crystal  space group  expt.  functional  remark  magnetic moment [μB per atom]
K2ThCl6  P-62m  -  PBEsol  -  0.00
CuGaSi2As4  I-42m  -  HSE06  -  0.00
MnNiAl2  Pmma  Ni0.5Mn0.5Al (alloy, Pm-3m): saturation moment per atom = 0.385 μB (4 K, vibrating sample magnetometry)  r2SCAN  the magnetic order is undecided  0.00
Hf2NbC3  P-3m1  -  r2SCAN  -  0.00